Calculated properties

P4Se5 (Pna21) was studied in r2SCAN+D4, where its heat of formation equals -0.1 eV per atom. Ga4SnSb2Se (I-4) was studied in r2SCAN+rVV10, where its modulus of rigidity (G) equals 31 GPa and its E equals 78 GPa. Measurements on MnCr2O4 (Fd-3m) find a volume of 10.72 Å³/atom (diffraction). Within r2SCAN+U, cubic MnCr$_2$O$_4$ (Fd$\bar{3}$m, cubic) is found to have an average volume per atom of 11 Å³ per atom. When Ca2SnO4 (Pbam) is measured, the band gap is 5.05 eV. Within r2SCANh, orthorhombic Ca$_2$SnO$_4$ (Pbca, orthorhombic) (non-spin-polarized) is found to have a computed band gap of 4.7 eV. rhombohedral Ca$_3$GeN$_3$ (R$\bar{3}$, rhombohedral) was studied in derived from r2SCAN and from the RPA on formation and cohesion (on r2SCAN's orbitals), where its discrepancy in energy of formation between the random-phase approximation and the exchange-correlation functional equals 0.097 eV per atom. VMn2PdP2 (Pmc21) was studied in PBEsol+DMFT at 600 K with a fixed double counting, paramagnetic, where its paramagnetic DMFT band gap equals 0.0 eV, its largest instantaneous local magnetic moment along one axis from DMFT equals 3.52 Bohr magnetons and its local magnetic moment at long times in dynamical mean-field theory equals 3.32 Bohr magnetons. Al2SeS2 (Cc) was studied in r2SCAN+rVV10, where its computed band gap equals 2.6 eV. orthorhombic Tl$_4$SeI$_2$(010) surface (Cmce, orthorhombic) was studied in r2SCAN+rVV10, where its IP equals 4.4 eV. orthorhombic Hf$_2$Zn$_3$(130) surface (Cmcm, orthorhombic) was studied in r2SCAN, where its surface energy σ equals 1.9 J m⁻². Within r2SCAN+rVV10, rhombohedral Sn$_5$Te$_6$ (R$\bar{3}$m, rhombohedral) is found to have a bulk modulus B of 36 GPa. Within HSE06, ZnIn2SnP4 (I-42m) is found to have a computed band gap of 1.5 eV. Within r2SCAN, orthorhombic TaIrSi (Pnma, orthorhombic) is found to have a ρ of 15.14 g cm⁻³, an E$_{compound}$ − E$_{competing}$ phases of -172 meV atom⁻¹, an atomization energy per atom of 7.46 eV per atom and a density of states at the Fermi level of 0.17 per eV per atom. Within r2SCAN+rVV10, orthorhombic AgZn$_3$GaS$_5$ (C222$_1$, orthorhombic) is found to have a net magnetic moment μ of 0.0 μ_B/atom. Within evGW0, K2PtTe2 (Immm) is found to have a computed band gap of 2.1 eV. Within r2SCAN, orthorhombic Ca$_2$PF(102) surface (Pmmn, orthorhombic) is found to have a surface energy σ of 0.7 J m⁻². When CuS2 (Pa-3) is measured, the density is 4.24 g/cm³ (pyrite type). Within r2SCAN, pyrite CuS$_2$ is found to have a ρ of 4.38 g cm⁻³, an E$_{compound}$ − E$_{competing}$ phases of 10 meV atom⁻¹, an atomization energy per atom of 3.45 eV per atom and a density of states at the Fermi level of 0.48 per eV per atom. Within r2SCAN, rhombohedral Li$_3$Mg$_5$GeSb$_3$ (R3m, rhombohedral) is found to have a bulk modulus B of 43 GPa. Y3Ni2Si2 (Pbcm) was studied in r2SCAN, where its average volume per atom equals 19 Å³ per atom. 6H-Ba$_3$Cr$_2$MoO$_9$ was studied in r2SCAN+U, where its ρ equals 6.37 g cm⁻³ and its E$_{compound}$ − E$_{competing}$ phases equals -40 meV atom⁻¹. Within DD-RSH-CAM, NaOCN (Cm) is found to have a computed band gap of 9.0 eV. Experiment gives Ni3Sn2S2 (R-3m) a band gap of 0 eV (metallic, no gap). Within PBEsol+DMFT at 600 K with a fixed double counting, paramagnetic, shandite Ni$_3$Sn$_2$S$_2$ is found to have a paramagnetic DMFT band gap of 0.0 eV, a ratio of the DMFT effective mass to the band mass of 1.30, a Sommerfeld coefficient γ per formula unit from DMFT of 8.3 mJ/(mol K²), a largest instantaneous local magnetic moment along one axis from DMFT of 0.98 Bohr magnetons and a largest PM-state long-lived site magnetic moment along one axis calculated with DMFT of 0.10 Bohr magnetons. Experimentally, Lu2V2O7 (Fd-3m) has an ordered moment of 0.97 μB (powder, for V, 5 K, SQUID saturation moment per V) and a saturation moment per atom of 0.169 μB (pyrochlore, 4.2 K). pyrochlore Lu2V2O7 (Fd-3m) was studied in r2SCAN+U, where its maximum local magnetic moment equals 0.84 Bohr magnetons, its spontaneous magnetization equals 0.19 T and its energetic preference for ferromagnetism over the lowest-lying alternative ordering equals 6 meV per magnetic atom. monoclinic BaSr$_2$Y$_2$Cu$_2$PtO$_{10}$ (Cm, monoclinic) was studied in r2SCAN+U+rVV10, where its computed minimum direct band gap equals 1.98 eV. Mg2CoIr5B2 (P4/mbm) was studied in r2SCAN, where its ρ equals 14.17 g cm⁻³, its E$_{compound}$ − E$_{competing}$ phases equals -35 meV atom⁻¹, its atomization energy per atom equals 6.03 eV per atom and its density of states at the Fermi level equals 0.35 per eV per atom. Measurements on Na3AlH6 (P21/c) find a formation enthalpy of -238 kJ/mol, or -0.247 eV per atom. Within r2SCAN+rVV10, cryolite-type Na$_3$AlH$_6$ is found to have a heat of formation of -0.3 eV per atom. tetragonal Mn$_5$FeCo$_4$ (P4/mmm, tetragonal) was studied in r2SCAN (remark: the magnetic order is undecided), where its maximum local magnetic moment equals 3.22 Bohr magnetons, its spontaneous magnetization equals 1.78 T, its absolute spin polarisation at the Fermi level equals 65 % and its energetic preference for ferromagnetism over the lowest-lying alternative ordering equals -1 meV per magnetic atom. Within r2SCAN+rVV10, triclinic LiBi$_2$Cl$_7$(10$\bar{1}$) surface (P$\bar{1}$, triclinic) is found to have a surface energy σ of 0.2 J m⁻². tetragonal Ag$_2$MgSnSe$_4$(001) surface (I$\bar{4}$2m, tetragonal) was studied in r2SCAN+rVV10, where its IP equals 5.4 eV. orthorhombic Ba$_2$OI$_2$ (Ibam, orthorhombic) was studied in diffusion Monte Carlo on cohesion (with LDA's fixed nodes, against r2SCAN), where its ΔE$_{coh}$ (DMC − DFT) equals -0.01 eV per atom. hexagonal LiSrP (P6$_3$/mmc, hexagonal) was studied in derived from diffusion Monte Carlo on cohesion (with LDA's fixed nodes) and from the RPA on formation and cohesion (on r2SCAN's orbitals), where its cohesive energy missed by the RPA equals 0.14 eV per atom. orthorhombic K$_2$SiN$_2$ (Ibam, orthorhombic) was studied in the RPA on formation and cohesion (on r2SCAN's orbitals), where its formation energy in the random phase approximation equals -0.65 eV per atom. Rh2AgZn3 (Cmmm) was studied in r2SCAN, where its net magnetic moment μ equals 0.0 μ_B/atom.